DFT results

Within r²SCAN, Li2CdSiSeS2Te (space group P1) is found to have an average high-frequency dielectric constant of 5.234 and a zero-frequency electronic refractive index (directional average) of 2.288. Within r²SCAN, InGaSe2 (space group #11) (remark: doubtful) is found to have an average high-frequency dielectric constant of 7.695 and a zero-frequency electronic refractive index (directional average) of 2.774. Ba2Sc2Ag2Te5Se (space group #38) was studied in GGA-PBEsol (remark: doubtful), where its average high-frequency dielectric constant equals 11.25 and its zero-frequency electronic refractive index (directional average) equals 3.354. Within r2SCAN+D3(BJ), ScNaS2 (space group #166) is found to have an average high-frequency dielectric constant of 4.910 and a zero-frequency electronic refractive index (directional average) of 2.216. Within r²SCAN, NH4At (space group #215) is found to have an average high-frequency dielectric constant of 3.669, a zero-frequency electronic refractive index (directional average) of 1.915 and a birefringence (ne − no) of 0.000. Within GGA-PBEsol, chalcopyrite-type ZnSiP2 (pressure: 2.5 GPa) (remark: doubtful) is found to have an average high-frequency dielectric constant of 10.79 and a zero-frequency electronic refractive index (directional average) of 3.286. As measured, ZnSiP2 (I-42d) at ambient pressure has an electronic permittivity of 9.26 (in the basal plane, 300 K, infrared reflectivity) and a refractive index of 3.06 (at 900 nm, in the basal plane, 300 K). Within LDA, Na2PdH6 (space group #225) (under uniaxial strain of +2% in the [001] direction) is found to have an average high-frequency dielectric constant of 3.626, a zero-frequency electronic refractive index (directional average) of 1.904 and a birefringence (ne − no) of -0.002. Ba4SnSiO8 (space group #6) was studied in GGA-PBEsol, where its average high-frequency dielectric constant equals 3.575 and its zero-frequency electronic refractive index (directional average) equals 1.891. Within SG4, CsLiHfBr4Cl2 (space group C2) is found to have an average high-frequency dielectric constant of 2.889 and a zero-frequency electronic refractive index (directional average) of 1.700. Within GGA-PBEsol, CaHgSe2 (space group #166) (remark: doubtful) is found to have an average high-frequency dielectric constant of 10.22 and a zero-frequency electronic refractive index (directional average) of 3.197. Al2PSb (space group #26) (under uniaxial strain of -1.2% in the [001] direction) was studied in r²SCAN (remark: doubtful), where its average high-frequency dielectric constant equals 8.992 and its zero-frequency electronic refractive index (directional average) equals 2.999. Within AM05, NaAgO2 (space group C2/c) is found to have an average high-frequency dielectric constant of 4.875 and a zero-frequency electronic refractive index (directional average) of 2.208. Within AM05+U, HfPd2O6 (space group #162) (remark: doubtful) is found to have an average high-frequency dielectric constant of 10.12 and a zero-frequency electronic refractive index (directional average) of 3.182. Within GGA-PBEsol, NaLiAg2Sr2S4 (space group Cm) is found to have an average high-frequency dielectric constant of 5.857 and a zero-frequency electronic refractive index (directional average) of 2.420. LaCoPoO6 (space group #149) (biaxially strained by +1.5% in the (0001) plane) was studied in GGA-PBEsol (remark: doubtful), where its average high-frequency dielectric constant equals 9.549 and its zero-frequency electronic refractive index (directional average) equals 3.090. Within r2SCAN+D3(BJ)-ATM, ZnSe (space group #160) is found to have an average high-frequency dielectric constant of 6.331 and a zero-frequency electronic refractive index (directional average) of 2.516. As measured, ZnSe (F-43m) has an electronic permittivity of 6.2 and a refractive index of 2.4 (mean value). Within r2SCAN+D4, SrAcGaO4 (space group #107) (in the unit cell of SrAcAlO4) is found to have an average high-frequency dielectric constant of 4.078, a zero-frequency electronic refractive index (directional average) of 2.019 and a birefringence (ne − no) of 0.015. Within LDA, GeO2 (space group #122) is found to have an average high-frequency dielectric constant of 2.742, a zero-frequency electronic refractive index (directional average) of 1.656 and a birefringence (ne − no) of 0.013. When GeO2 (P42/mnm) is measured, the electronic permittivity is 4.4 (along c). When GeO2 (amorphous) is measured, the refractive index is 1.607 (at 589 nm). When GeO2 (hexagonal, P3121) is measured, the size of the birefringence is 0.04. RhAl3S6 (space group #148) (under uniaxial strain of +0.8% in the [0001] direction) was studied in GGA-PBEsol (remark: doubtful), where its average high-frequency dielectric constant equals 11.39 and its zero-frequency electronic refractive index (directional average) equals 3.376. Within r2SCAN+D3(BJ), Na2BF5 (space group #141) is found to have an average high-frequency dielectric constant of 1.685, a zero-frequency electronic refractive index (directional average) of 1.298 and a birefringence (ne − no) of -0.009. Ba2SrSiO5 (space group #140) was studied in GGA-PBEsol, where its average high-frequency dielectric constant equals 3.800, its zero-frequency electronic refractive index (directional average) equals 1.949 and its birefringence (ne − no) equals -0.033. Cs2Ac2SeS3 (space group #6) (under uniaxial strain of +0.8% in the [100] direction) was studied in r2SCAN+D4, where its average high-frequency dielectric constant equals 4.194 and its zero-frequency electronic refractive index (directional average) equals 2.048. Fr2Ag3I2Br3 (space group #12) was studied in GAM, where its average high-frequency dielectric constant equals 3.777 and its zero-frequency electronic refractive index (directional average) equals 1.943. BaTeI (space group #71) was studied in GGA-PBEsol (remark: doubtful), where its average high-frequency dielectric constant equals 5.316 and its zero-frequency electronic refractive index (directional average) equals 2.306. K4Rb2Au4BrCl (space group #119) was studied in GGA-PBEsol (remark: doubtful), where its average high-frequency dielectric constant equals 5.163 and its zero-frequency electronic refractive index (directional average) equals 2.272. Sr2AlVO6 (space group #225) was studied in N12 (remark: doubtful), where its average high-frequency dielectric constant equals 6.280 and its zero-frequency electronic refractive index (directional average) equals 2.506. Within r²SCAN, KCu2BiCl6 (space group #148) is found to have an average high-frequency dielectric constant of 3.568, a zero-frequency electronic refractive index (directional average) of 1.889 and a birefringence (ne − no) of -0.325. K2Li2SnTe4 (space group Fmm2) (+2.4% biaxial strain in the (001) plane) was studied in GGA-PBEsol (remark: doubtful), where its average high-frequency dielectric constant equals 6.739 and its zero-frequency electronic refractive index (directional average) equals 2.596. Within GGA-PBEsol, Mg3Zn2S4Te (space group #1) is found to have an average high-frequency dielectric constant of 5.346 and a zero-frequency electronic refractive index (directional average) of 2.312. Within r2SCAN+D3(BJ)-ATM, SnSiGe4N8 (space group #6) is found to have an average high-frequency dielectric constant of 4.876 and a zero-frequency electronic refractive index (directional average) of 2.208. Within r²SCAN, InAsO4 (space group Cmmm) (remark: doubtful) is found to have an average high-frequency dielectric constant of 4.475 and a zero-frequency electronic refractive index (directional average) of 2.115. BaPbBO3Br (space group #143) was studied in GGA-PBEsol, where its average high-frequency dielectric constant equals 3.473, its zero-frequency electronic refractive index (directional average) equals 1.864 and its birefringence (ne − no) equals -0.023.